[DFT (r2SCAN)] Rb3Pt2O4 [Cmcm]: volume = 19.8 Å³ per atom
[r2SCAN+U+rVV10] V2ICl5 [P1]: volume = 26.6 Å³ per atom
[r2SCAN+rVV10] C13H13ClN2O2 [P2_1]: volume = 9.4 Å³ per atom
[DFT (r2SCAN)] Au4Ho [I4/m]: volume = 18.9 Å³ per atom; vs measured: volume 18.48 Å³/atom (diffraction)
[DFT (r2SCAN)] LiY2AlO [P4/mmm]: volume = 18.6 Å³ per atom
[r2SCAN+rVV10] BaCu2Te2 [I4/mmm]: volume = 25.4 Å³ per atom
[r2SCAN+rVV10] elpasolite Cl6Cs2NaYb: volume = 29.5 Å³ per atom
[r2SCAN+rVV10] C13H13ClN2O [P-1]: volume = 9.1 Å³ per atom
[DFT (r2SCAN)] OP3Ti5 [P6_3/mcm]: volume = 12.9 Å³ per atom
[DFT (r2SCAN)] LaSc2MgPd4 [R-3m]: volume = 19.8 Å³ per atom
[DFT (r2SCAN)] GeY [I4_1/amd]: volume = 22.8 Å³ per atom
[DFT (r2SCAN)] LaCo2Sb2 [P4/nmm]: volume = 19.9 Å³ per atom
[DFT (r2SCAN)] AgF5Rb2 [P4/mmm]: volume = 19.9 Å³ per atom
[r2SCAN+U] CoF6NiSr [P-31c]: volume = 14.1 Å³ per atom
[DFT (r2SCAN)] Cu2InPd9 [P4/mmm]: volume = 14.7 Å³ per atom
[DFT (r2SCAN)] Al4LaPd6 [P-6m2]: volume = 16.6 Å³ per atom
[DFT (r2SCAN)] La2Zr3Zn2 [R3m]: volume = 24.8 Å³ per atom
[DFT (r2SCAN)] Cu2Si [Immm]: volume = 11.9 Å³ per atom
[DFT (r2SCAN)] UPu4S10 [I4/m]: volume = 22.6 Å³ per atom
[r2SCAN+rVV10] C7H11O15S2Sc3 [P-1]: volume = 10.2 Å³ per atom
[r2SCAN+U] FeMg14NiO16 [P4/mmm]: volume = 9.3 Å³ per atom
[r2SCAN+rVV10] Ca3CeNa2Se6 [C2/m]: volume = 25.6 Å³ per atom
[DFT (r2SCAN)] As4Ca2Li4Th [Immm]: volume = 20.5 Å³ per atom
[DFT (r2SCAN)] CuO7SrV2 [Pnma]: volume = 13.3 Å³ per atom; vs measured: volume 13.35 Å³/atom (diffraction)
[r2SCAN+rVV10] Cs2S2Se [Cmc2_1]: volume = 34.0 Å³ per atom
[r2SCAN+rVV10] K3AgSe2 [R-3c]: volume = 34.3 Å³ per atom
[DFT (r2SCAN)] FeHf9Re4 [P6_3/mmc]: volume = 19.0 Å³ per atom
[DFT (r2SCAN)] Ti2Pd2InBi [I-42d]: volume = 20.3 Å³ per atom
[r2SCAN+rVV10] Ba3LaSr2Te6 [C2/m]: volume = 39.0 Å³ per atom
[DFT (r2SCAN)] BaCu2Ni3 [P6/mmm]: volume = 15.3 Å³ per atom
[DFT (r2SCAN)] B5O9Y [P2_1/c]: volume = 9.2 Å³ per atom
[DFT (r2SCAN)] As3Cu2La2O [P2_1/m]: volume = 19.6 Å³ per atom